DFT results

Calculations on TiSn3SSe7 (P3m1) with r2SCAN+D3(BJ) yield a calculated E_g^dir of 0.486 eV.

With DD-PBE0, we obtain for 36H-SiC (-0.75% isotropic strain within the (0001) plane) a calculated E_g^dir of 3.895 eV. In the lab, unstrained SiC (3C, F-43m) shows a smallest direct gap of 6.0 eV (298 K).

With MACE-MPA-0 (machine-learned potential), we obtain for Ni7Ge2Si2 (P3m1) (at a pressure of 9 GPa) an atomic volume of 11.6 Å³ per atom.

Calculations on L21 NbCo2Al (uniaxial strain ε = -0.5% along [001]) with vdW-DF-cx yield a magnetic moment of 0.50 μB/atom. When unstrained NbCo2Al (Fm-3m) is measured, the saturation moment per atom is 0.3375 μB.

With DFT (LDA), we obtain for AuCuBr6 (R-3) an atomic volume of 24.5 Å³ per atom.

Calculations on Ta2IrAl3 (P63/mmc) (at a pressure of 16 GPa) with r2SCAN-L yield a calculated band gap of 0.00 eV.

Calculations on TiC (P63/mmc) with PET-MAD-S 1.6 (machine-learned potential) yield a Debye characteristic temperature from elastic data of 862.4 K. As measured, TiC (Fm-3m) has a Debye temperature of 845 K (calorimetric).

With SevenNet-l3i5 (machine-learned potential), we obtain for Zr8Mo (I4/mmm) (remark: doubtful: it relaxed to a cell whose proportions differ from the given one's by over 8%) an E_form of 0.06 eV per atom.

Calculations on MgScIr4 (F-43m) (on the lattice of MgYIr4) with DFT-PBEsol yield an electronic DOS in a window of about ±0.2 eV centered on the Fermi energy of 0.924 states/eV per atom, a polycrystalline shear modulus in the Voigt-Reuss-Hill approximation of 74.97 GPa, an aggregate Young's modulus Y (VRH) of 198.6 GPa, a C11 of 253.5 GPa, a C12 of 156.6 GPa and a C44 of 100.4 GPa.

With DFT-PBEsol, we obtain for AgGa5 (I4/mcm) an atomic volume of 18.0 Å³ per atom.

Calculations on SrAgAl3Ga3 (P4mm) (-0.5% isotropic strain within the (100) plane) with DFT-r2SCAN (remark: doubtful) yield an electronic DOS in a window of about ±0.2 eV centered on the Fermi energy of 0.224 states/eV per atom.

Calculations on Cu7Pb (I4/mmm) with MACE-MPA-0 (machine-learned potential) (remark: without LO-TO splitting) yield a highest-frequency Γ mode without LO–TO splitting of 210 1/cm.

Calculations on V7Zn (I4/mmm) with DFT-HSE06 (remark: without LO-TO splitting) yield a highest-frequency Γ mode without LO–TO splitting of 299 1/cm.

With DFT-r2SCAN, we obtain for Bi2Te3 (R-3m) an a-axis length of 4.439 angstrom, a c lattice constant of 29.57 angstrom, a mass per unit volume of 7.904 g/cm³, a mean distance to the closest neighbouring atom of 3.145 angstrom, a shortest bond length from Bi to its first coordination sphere of 3.113 angstrom and a largest Bi–ligand distance in the first coordination shell of 3.413 angstrom. In experiments on it, a = 4.38, c = 30.57 Å and the density is 7.7 g/cm³ (300 K).

Calculations on GdKSe2 (R-3m) (lattice parameters set to GdTlSe2 values) with DFT-HSE06 yield a calculated band gap of 2.50 eV.

With HSEsol+SOC, we obtain for Pt5PbP (P4/mmm) (-2.4% biaxial strain in the (110) plane) an electronic DOS in a window of about ±0.2 eV centered on the Fermi energy of 0.329 states/eV per atom.

With SevenNet-l3i5 (machine-learned potential), we obtain for Ni3Pt4Cu (P4/mmm) a minimum optical phonon frequency ω_min at the Γ point (imaginary modes negative) of 52.90 1/cm.

Calculations on C18H14O2Se2 (P-1) (-0.75% isotropic strain within the (010) plane) with r2SCAN+D3(BJ) yield an a-axis length of 3.834 angstrom, a b-axis lattice constant of 10.07 angstrom, a c lattice constant of 10.71 angstrom, a mass per unit volume of 1.845 g/cm³, a mean distance to the closest neighbouring atom of 1.174 angstrom and a shortest bond length from C to its first coordination sphere of 1.083 angstrom.

Calculations on Fe3C2 (Cmcm) with DFT-PBEsol yield a magnetic moment of 0.76 μB/atom.

With DFT-r2SCAN, we obtain for BaSrRu2O6 (Imm2) (uniaxial strain ε = +0.75% along [001]) an electronic DOS in a window of about ±0.2 eV centered on the Fermi energy of 0.250 states/eV per atom, a spin polarization ratio near the Fermi energy of -82.96 %, a max. atomic spin moment m_s of 1.410 μB, a ΔE vs. the undeformed cell of 0.433 meV per atom and an applied uniaxial stress (σ > 0 for tension) of 1.666 GPa.

With N12, we obtain for Ge4SnSTe2Se2 (C2/m) (remark: doubtful: the gap is so narrow that the bands may be inverted) an electron effective mass m* of 0.14 mₑ.

With DFT-HSE06, we obtain for γ-TeO2 an a-axis length of 4.479 angstrom, a b-axis lattice constant of 4.931 angstrom, a c lattice constant of 8.901 angstrom, a mass per unit volume of 5.393 g/cm³, a mean distance to the closest neighbouring atom of 1.862 angstrom and a shortest bond length from O to its first coordination sphere of 1.849 angstrom. When it is measured, a = 4.351, b = 4.898, c = 8.576 Å (diffraction, on the paper's own axes). When TeO2 (paratellurite, P41212) is measured, the density is 6 g/cm³ (293 K).

With DFT-r2SCAN, we obtain for Ir3NiCu2 (P4mm) an a-axis length of 2.698 angstrom, a c lattice constant of 10.58 angstrom, a mass per unit volume of 16.44 g/cm³ and a mean distance to the closest neighbouring atom of 2.559 angstrom.

With DFT-PBEsol, we obtain for Ba2MgHgAs4 (I-4m2) an atomic volume of 26.0 Å³ per atom.